Calculated properties

Crystal  Space group  System  Functional  Remark  Result  observed
(1-11) Na<sub>4</sub>WO<sub>5</sub> surface  #2  -  DFT (r2SCAN)  -  VBM depth below vacuum 4.66 eV  -
Sr<sub>24</sub>Sb<sub>8</sub>Po(BO<sub>2</sub>)(BO<sub>3</sub>)<sub>7</sub>  #38  -  DFT (r2SCAN)  -  cell volume per atom 22.1 Å^3/atom  -
DyScSb  #129  -  r2SCAN+rVV10  -  bulk elastic modulus 77 GPa  -
Fe2Co5  C2/m  (112) surface  DFT (r2SCAN)  -  WF 4.88 eV  -
Ti<sub>3</sub>Co<sub>2</sub>Ga<sub>3</sub>  #189  -  DFT (r2SCAN)  -  cell volume per atom 14.2 Å^3/atom  -
(010) Nb<sub>3</sub>AlC surface  #63  -  DFT (r2SCAN)  -  surface energy 2.63 J/m2  -
TiAu<sub>2</sub>  #139  pair: Au Ti  a learned potential, in random cells that it relaxed and DFT didn't  -  ordering energy from a machine-learning potential, with cells relaxed by the potential rather than by DFT 221 meV per atom  -
Sr<sub>15</sub>Cu<sub>8</sub>PdO<sub>24</sub>  #5  -  hybrid DFT (HSE06)  the magnetic order is undecided  maximum local moment m<sub>max</sub> 1.24 μB; magnetization 0.03 T  -
(20-1) Al<sub>4</sub>TiO<sub>8</sub> surface  #12  -  DFT (r2SCAN)  -  VBM depth below vacuum 8.39 eV  -
Na<sub>4</sub>SiO<sub>4</sub>  #2  -  DFT (r2SCAN)  -  formation energy per atom -2.28 eV per atom  formation enthalpy -2083 kJ/mol (298 K)
(331) ScNi<sub>2</sub>In surface  #225  no spin  DFT (r2SCAN)  -  surface energy 1.60 J/m2  -
Y<sub>4</sub>PtS<sub>2</sub>  #63  -  DFT (r2SCAN)  -  cell volume per atom 23.8 Å^3/atom  -
HfAs2  Pnma  interstitial O  DFT (r2SCAN)  in a cell of 24 atoms  binding energy E<sub>b</sub> of one inserted O atom 1.66 eV; ΔV on adding one O atom 11.9 Å³  -
(001) SrLaAgS<sub>3</sub> surface  #62  -  DFT (r2SCAN)  -  surface energy 0.46 J/m2  -
KNa<sub>2</sub>BN<sub>2</sub>  #139  -  DFT (r2SCAN)  -  formation energy per atom -0.67 eV per atom  -
Nb<sub>2</sub>Pd  #69  -  r2SCAN+rVV10  -  formation energy per atom -0.25 eV per atom  -
L21 AgAuZn<sub>2</sub>  -  -  DFT (r2SCAN)  -  cell volume per atom 15.5 Å^3/atom  volume 15.60 Å³/atom (diffraction)
FeZn  P4/mmm  -  DFT (r2SCAN)  -  cell volume per atom 12.5 Å^3/atom  -
Cs24LaPr7O24  Cm  -  r2SCAN0  4f levels left out  computed band gap 4.06 eV  -
Ba<sub>2</sub>O(SeO<sub>4</sub>)  #14  -  r2SCAN+rVV10  -  G-modulus 23 GPa; Young's modulus E 60 GPa  -
MnGe<sub>2</sub>Se<sub>4</sub>  #12  -  r2SCAN+rVV10  -  density 4.88 g/cc; energy relative to competing phases 67 meV per atom; cohesive energy (E<sub>coh</sub>) 3.60 eV per atom  -
Cu<sub>2</sub>ZnIn<sub>2</sub>S<sub>5</sub>  #20  -  r2SCAN+rVV10  -  cell volume per atom 20.6 Å^3/atom  -
AgAlGeSe<sub>4</sub>  #82  -  DFT (r2SCAN)  -  r2SCAN electronic dielectric constant 7.11  -
La(CN2)Cl  P21/m  (001) surface  r2SCAN+rVV10  -  VBM depth below vacuum 5.92 eV  -
LuFe2Si2  I4/mmm  double counting: fixed, kelvin: 600  r2SCAN+DMFT at 600 K with a fixed double counting, paramagnetic  -  paramagnetic DMFT band gap 0.0 eV  -
InSn<sub>2</sub>Br<sub>5</sub>  #140  -  hybrid DFT (HSE06)  -  computed band gap 2.80 eV  -
Y<sub>6</sub>Fe<sub>2</sub>In  #71  -  DFT (r2SCAN)  -  computed band gap 0.00 eV  -
alpha-NbO<sub>2</sub>  #88  interstitial N (N<sub>i</sub>)  DFT (r2SCAN)  with the framework broken  binding energy E<sub>b</sub> of one inserted N atom -1.85 eV  -
GaAlO3  R32  -  hybrid DFT (HSE06)  -  computed band gap 6.09 eV  GaAlO3 (alloy, R-3c): band gap 6.45 eV (film, XPS energy-loss onset)
Ca16Sn15O46(CO2)  P-1  -  r2SCANh  -  cell volume per atom 12.3 Å^3/atom  -
DyHf4Ru5  R-3m  -  DFT (r2SCAN)  -  mean surface energy of the equilibrium morphology 2.45 J/m2; flatness of the minimum-surface-energy crystal shape 1.068; equilibrium crystal shape (ECS) elongation 1; particle sphericity from the Wulff construction 0.97; formation energy at a particle size of 5 nm -0.443 eV per atom  -
NiGeSb  P21/c  (001) surface, no spin  RPBE  -  WF 4.31 eV  -